First-principles data

A two-dimensional structure of ordered HfS0.5Se1.5 (Pm, No. 6) (layer number N = 1) was studied in r²SCAN+D3(BJ), where its formation energy from the elements equals -1.56 eV/atom.
A two-dimensional structure of Bi2AsSbSe3Te3 was studied in revPBE (remark: doubtful: it includes the strain energy of another functional's geometry), where its formation energy from the elements equals -0.16 eV/atom.
ruthenium germanide (RuGe) (Pm-3m, No. 221) was studied in r²SCAN (remark: doubtful: it includes the strain energy of another functional's geometry), where its formation energy from the elements equals -0.23 eV/atom.
Within GGA-PBE, hafnium tantalum tungsten nitride (Hf3TaW2N6) (P-6, No. 174) is found to have a formation energy from the elements of -1.05 eV/atom.
Within GGA-PBEsol, TiV3CoPd3Si4 (Pm, No. 6) is found to have a formation energy from the elements of -0.65 eV/atom.
Within LDA, ordered InSe0.5S0.5 (R3m, No. 160) (remark: doubtful: it includes the strain energy of another functional's geometry) is found to have a formation energy from the elements of -0.55 eV/atom.
MoSTe (P63mc, No. 186) was studied in LDA (remark: doubtful: it includes the strain energy of another functional's geometry), where its formation energy from the elements equals -0.66 eV/atom.
Sr2TiNbO6 (P4/mmm) was studied in r²SCAN, where its formation energy from the elements equals -3.29 eV/atom.
Within GGA-PBE, ScInN2 (Pmmn) is found to have a formation energy from the elements of -0.77 eV/atom.
Within GGA-PBEsol, yttrium aluminum tin silicide (Y2Al3SnSi) (Cm, No. 8) is found to have a formation energy from the elements of -0.51 eV/atom.
Ga3AsSb2 (Imm2, No. 44) was studied in GGA-PBE, where its formation energy from the elements equals -0.22 eV/atom.
H4MnO2BrCl (Cm) was studied in TPSS (remark: doubtful: it includes the strain energy of another functional's geometry), where its formation energy from the elements equals -0.96 eV/atom.
Within revTPSS, a two-dimensional structure of ordered Si0.25Ge0.75C (remark: doubtful: it includes the strain energy of another functional's geometry) is found to have a formation energy from the elements of 0.62 eV/atom.
Within r²SCAN+D3(BJ), Al3P2As (I-4m2, No. 119) (remark: doubtful: it includes the strain energy of another functional's geometry) is found to have a formation energy from the elements of -0.67 eV/atom.
rock-salt sodium iodide was studied in PBE+D3(BJ) (remark: doubtful: it includes the strain energy of another functional's geometry), where its formation energy from the elements equals -1.55 eV/atom. In experiments on NaI (Fm-3m), the formation enthalpy is -287.7 kJ/mol (compiled standard enthalpy).
A two-dimensional structure of SiMoN2H4 (Amm2, No. 38) (layer number N = 1) was studied in rev-vdW-DF2, where its formation energy from the elements equals 0.09 eV/atom.
Within SCAN, a two-dimensional structure of Hf2ReS3Se3 (remark: doubtful: it includes the strain energy of another functional's geometry) is found to have a formation energy from the elements of -1.01 eV/atom.
Within GGA-PBE, intermetallic Ni3Cu (I4/mmm, No. 139) is found to have a formation energy from the elements of 0.03 eV/atom.
Within PET-OMAD-S (machine-learned potential), tin lead selenide (SnPb3Se4) (Pm-3m, No. 221) is found to have a formation energy from the elements of -0.51 eV/atom.
Se5S (C2) was studied in MACE-MPA-0+D3(BJ) (machine-learned potential) (remark: doubtful: it relaxed to a cell whose proportions differ from the given one's by over 8%), where its formation energy from the elements equals 0.00 eV/atom.
Within PET-OMat-S+D3(BJ) (machine-learned potential), ordered Cd0.5Zn0.5Cl2 (C2/m, No. 12) is found to have a formation energy from the elements of -1.33 eV/atom.
Within GGA-PBE, ordered Hf0.25Ti0.75O2 (Pm, No. 6) is found to have a formation energy from the elements of -3.14 eV/atom.
Within r²SCAN, intermetallic ZrBe5 (R32, No. 155) is found to have a formation energy from the elements of 0.36 eV/atom.
Within LDA, W3MoS4Te4 (Pm, No. 6) (remark: doubtful: it includes the strain energy of another functional's geometry) is found to have a formation energy from the elements of -0.56 eV/atom.
Within SevenNet-0+D3(BJ) (machine-learned potential), a two-dimensional structure of ordered Bi2S1.5Se1.5 (C2/m, No. 12) (layer number N = 1) is found to have a formation energy from the elements of -0.38 eV/atom.
Within LDA, CoNiGeSi (P21) (remark: doubtful: it includes the strain energy of another functional's geometry) is found to have a formation energy from the elements of -0.32 eV/atom.
Within PET-MAD-S 1.6 (machine-learned potential), In4AsP2N (P-42m) is found to have a formation energy from the elements of -0.20 eV/atom.
Within r²SCAN+rVV10, TaNbW2Se3S5 (Pm, No. 6) (remark: doubtful: it includes the strain energy of another functional's geometry) is found to have a formation energy from the elements of -0.97 eV/atom.
Within MACE-MPA-0 (machine-learned potential), MnP-type nickel germanide is found to have a formation energy from the elements of -0.31 eV/atom.
Within SevenNet-l3i5 (machine-learned potential), scandium aluminum nitride (Sc2AlN3) (P2/m, No. 10) is found to have a formation energy from the elements of -1.59 eV/atom.
vanadium tungsten silicide (VWSi) (P-62m, No. 189) was studied in LAK (remark: doubtful: it includes the strain energy of another functional's geometry), where its formation energy from the elements equals -0.25 eV/atom.
Within PET-OMat-S (machine-learned potential), MnS (manganese sulfide) (Fm-3m, No. 225) is found to have a formation energy from the elements of -0.53 eV/atom. As measured, MnS (amorphous) has a formation enthalpy of -51.1 kcal/mol (298 K, precipitated, pink).